DFT results

Calculations on AlGaBiInSb$_{4}$ [I$\bar{4}$] with PET-MAD-S 1.6 (machine-learned potential) yield a formation energy of -0.04 eV/atom.
With r2SCAN meta-GGA, we obtain for wurtzite BeTe [P63mc] (remark: doubtful: it includes the strain energy of another functional's geometry) a formation energy of -0.46 eV/atom.
Calculations on a sheet of Sn2GeSe6 [C2/m] (1 layer) with PBE+D3 (remark: doubtful: it includes the strain energy of another functional's geometry) yield a formation energy of -0.16 eV/atom.
With DFT (PBEsol), we obtain for MgZn4S5 [R3m] a formation energy of -0.92 eV/atom.
With DFT (PBE), we obtain for Mg6SiGe2 [Immm] (remark: doubtful: it includes the strain energy of another functional's geometry) a formation energy of -0.23 eV/atom.
Calculations on 3R-molybdenum disulfide with DFT-LDA yield a formation energy of -1.11 eV/atom. Experiment gives MoS2 (P63/mmc) a formation enthalpy of -276.1 kJ/mol (single crystal, 298 K).
With DFT (PBEsol), we obtain for ZnAg$_{2}$SiSO$_{3}$ [Pc] a formation energy of -1.22 eV/atom.
Calculations on B$_{4}$N$_{2}$PAs [P3m1] with DFT (PBE) yield a formation energy of -0.02 eV/atom.
Calculations on Ge8S4TeSe3 [Cm] with revPBE (remark: doubtful: it includes the strain energy of another functional's geometry) yield a formation energy of -0.14 eV/atom.
With DFT (PBEsol), we obtain for Al$_{3}$InSb$_{4}$ [Pmm2] a formation energy of -0.11 eV/atom.
Calculations on Pt$_{2}$GeSi [Pmc2$_{1}$] with r2SCAN meta-GGA yield a formation energy of -0.57 eV/atom.
Calculations on wurtzite InP [P63mc] with DFT (PBEsol) (remark: doubtful: it includes the strain energy of another functional's geometry) yield a formation energy of -0.19 eV/atom. In experiments on InP (F-43m), the formation enthalpy is -75 kJ/mol, or -0.39 eV/atom (298 K, thermochemical tables).
With PBE+D3(BJ), we obtain for Sc$_{2}$BiInTe$_{6}$ [Pm] a formation energy of -0.70 eV/atom.
Calculations on InAlGa3Sb5 [Pm] with DFT (PBEsol) yield a formation energy of -0.09 eV/atom.
With DFT (PBE), we obtain for Na4BiSb3Se8 [R-3m] a formation energy of -0.66 eV/atom.
Calculations on VTaB$_{4}$ [Immm] with rSCAN yield a formation energy of -0.72 eV/atom.